MgZr2Cu2 (P4/mbm); DFT-r2SCAN (remark: the magnetic order is undecided); net magnetic moment μ 0.00 μ_B/atom
BaPbS2 (R-3m); r²SCAN+rVV10; ρ 5.78 g/cm^3; decomposition energy (negative if stable) 20 meV/atom; cohesion energy 4.41 eV per atom
CsNdTe2 (R-3m); r²SCAN+rVV10 (remark: 4f levels left out); theoretical direct band gap 2.18 eV
Fe3Ni (Cmmm); DFT-r2SCAN; ΔEf -0.03 eV per atom
Ba2SiO4 (barium orthosilicate) (P6_3); DFT-r2SCAN; ΔEf -3.23 eV per atom [measured: Ba2SiO4 (Pnma): formation enthalpy -2287.8 kJ/mol (298 K)]
LiZn2O2(OH) (Cmc2_1); r²SCAN+D4; B0 91 GPa
CaY11Rh6Pt30 (P-3m1); DFT-r2SCAN; ρ 15.24 g/cm^3; decomposition energy (negative if stable) 47 meV/atom; cohesion energy 6.15 eV per atom; total density of states (TDOS) at EF 0.75 per eV per atom
Ba2AgBiTe (P6_3/mmc), neutral V_Ag center, μ_Ag at the Ag-rich limit; r²SCAN+rVV10; energy of formation 0.28 eV
LiGe10MoTe8Se4 (Cm); r²SCAN+rVV10; ΔEf -0.15 eV per atom
MgAlO(BO3) (Pmc2_1); DFT-r2SCAN; average volume per atom 8.8 Å3/atom [measured: MgAlO(BO3) (Pnma): volume 8.66 Å³/atom (diffraction)]
ScHfN2 (P-3m1); DFT-r2SCAN; ΔEf -1.76 eV per atom
Na2Si4O9 (P21/c); r²SCAN+rVV10; shear modulus 33 GPa; tensile modulus 76 GPa